Simulation summary

Task: estimate the HSE06 hybrid DFT result for ZnSbO2Br (P21/m).
Answer: theoretical electronic band gap 3.55 eV

Task: estimate the GW (G0W0@r2SCAN) result for SrTiSi2O7 (Cmcm).
Answer: theoretical electronic band gap 7.14 eV

Q: What does HSE06 hybrid DFT give for RbNaSrBr4 (P21/m)?
A: The theoretical electronic band gap is 5.11 eV.

Q: What does GW (G0W0@r2SCAN) give for Mg3ZnO4 (Cmmm)?
A: The theoretical electronic band gap is 6.41 eV.

Q: What does HSE06 hybrid DFT give for SrNdAl3O7 (Cmm2) (remark: 4f levels left out)?
A: The theoretical electronic band gap is 5.97 eV.

Q: What does HSE06 hybrid DFT give for BaInAs (P4/nmm)?
A: The theoretical electronic band gap is 0.00 eV.

Q: What does HSE06 hybrid DFT give for KAlS2 (C2/c)?
A: The theoretical electronic band gap is 4.59 eV.

Q: What does GW (G0W0@r2SCAN) give for LiNb3O8 (P21/c)?
A: The theoretical electronic band gap is 4.83 eV.
In experiments on LiNb3O8 (P21/c), the band gap is 3.71 eV (powder, diffuse reflectance).

Task: estimate the HSE06 hybrid DFT result for Cs3Rb2TlCl6 (C2/m).
Answer: theoretical electronic band gap 5.07 eV

Q: What does r2SCAN meta-GGA give for Ta2NiGe (P21/m)?
A: The theoretical electronic band gap is 0.00 eV.

Q: What does HSE06 hybrid DFT give for Ni3Sn2Se2 (R-3m)?
A: The theoretical electronic band gap is 0.00 eV.

Q: What does HSE06 hybrid DFT give for LaYbS3 (Pnma)?
A: The theoretical electronic band gap is 2.08 eV.

Q: What does HSE06 hybrid DFT give for CuZnP (P3m1)?
A: The theoretical electronic band gap is 0.00 eV.

Q: What does HSE06 hybrid DFT give for Cs3Ge2Br7 (I4/mmm)?
A: The theoretical electronic band gap is 1.44 eV.

Q: What does HSE06 hybrid DFT give for Na6OCl4 (R-3c)?
A: The theoretical electronic band gap is 3.35 eV.

Q: What does HSE06 hybrid DFT give for TlBaSrYCu2O7 (Pm)?
A: The theoretical electronic band gap is 2.26 eV.

Q: What does HSE06 hybrid DFT give for Na2SrSn4 (C2/c)?
A: The theoretical electronic band gap is 0.00 eV.

Task: estimate the r2SCAN meta-GGA result for V4PtGa (Cmc21).
Answer: theoretical electronic band gap 0.00 eV

Q: What does HSE06 hybrid DFT give for CrPoO2 (R-3m)?
A: The theoretical electronic band gap is 0.00 eV.

Q: What does HSE06 hybrid DFT give for LiMgAsO4 (Pnma)?
A: The theoretical electronic band gap is 5.79 eV.

Task: estimate the HSE06 hybrid DFT result for MnTaTe4 (P-3m1).
Answer: theoretical electronic band gap 0.00 eV

Task: estimate the r2SCAN meta-GGA result for Sc3Fe2Ge7 (Cmmm).
Answer: theoretical electronic band gap 0.00 eV

Task: estimate the HSE06 hybrid DFT result for RbLi2H3 (I4/mmm).
Answer: theoretical electronic band gap 3.76 eV

Q: What does HSE06 hybrid DFT give for LiSrAlF6 (P21/c)?
A: The theoretical electronic band gap is 9.74 eV.
When LiSrAlF6 (P-31c) is measured, the optical gap is 10.4 eV (optical absorption edge).